| Formula | Symmetry | System | Method | Remark | Result | lab value |
|---|---|---|---|---|---|---|
| Sn3S2Se | C2/m | +1% uniaxial strain along [001] | rev-vdW-DF2 | doubtful: the gap is so narrow that the bands may be inverted | me* 0.23 m0 | - |
| monoclinic YBiSc8Ga2N12 | C2/m | - | PET-OMat-S (machine-learned potential) | - | mean atomic volume 12.1 Å^3/atom | - |
| tetragonal TiTaNbC3 | I4mm | +1% [110] uniaxial strain | r2SCAN | - | cell parameter a 3.151 angstrom; c-axis length 13.26 angstrom; mass per unit volume 9.028 g/cm3; average nearest-neighbor distance 2.171 angstrom; shortest bond length from C to its first coordination sphere 2.158 angstrom; longest C–neighbour distance in the first coordination sphere 2.292 angstrom | - |
| trigonal TaNbC | P3m1 | -1% [1-100] uniaxial strain | PBEsol | - | mean transverse normal strain 0.280 % | - |
| trigonal WHfS3Te | P3m1 | pressure: 1.5 GPa | r2SCAN+D3(BJ) | - | mean atomic volume 21.0 Å^3/atom | - |
| B20 MnSi | - | (001)-plane biaxial strain: -2.4% | PBE | - | magnetization M 0.45 μB per atom | unstrained MnSi (P213): saturation moment per atom = 0.2 μB (below Curie temperature) |
| orthorhombic BaTiO3 | Amm2 | (001)-plane biaxial strain: -2.4% | PBE | - | mean atomic volume 13.0 Å^3/atom | unstrained BaTiO3 (Amm2): volume = 12.87 Å³/atom (diffraction) |
| cubic CsKNiF6 | F-43m | - | PBE | - | mean atomic volume 19.0 Å^3/atom | - |
| BaPbZr2O6 | I-42m | - | PBE | doubtful: it includes the strain energy of another functional's geometry | E_f -2.87 eV per atom | - |
| monoclinic ordered InSe0.5S0.5 | Cm | - | PBE+D3(BJ) | - | E_f -0.53 eV per atom | - |
| orthorhombic W2MoSi6 | Immm | - | LAK | doubtful: it includes the strain energy of another functional's geometry | E_f -0.27 eV per atom | - |
| monoclinic CoNiGeSi | Pm | +2% uniaxial deformation along [001], cell otherwise fixed | MACE-MPA-0 (machine-learned potential) | - | strain energy per atom 3.149 meV atom⁻¹; σ_uniaxial (tensile > 0) 3.928 GPa | - |
| cubic AlP | - | - | RPBE+D3 | - | average ε∞ 7.958; orientationally averaged refractive index in the long-wavelength limit 2.821; birefringence Δn (ne − no) 0.000 | electronic permittivity = 7.6 (cubic), refractive index = 3 (zincblende, 300 K) |
| rhombohedral SrTiNi2P2 | R3m | - | PET-OMat-S (machine-learned potential) | - | E_f -0.74 eV per atom | - |
| trigonal Ga2BAl3N6 | P31m | (0001)-plane biaxial strain: +1% | PBEsol | - | computed band-gap energy 3.18 eV | - |
| rhombohedral Hf5CN4 | R-3m | - | PBEsol | - | mean atomic volume 11.6 Å^3/atom | - |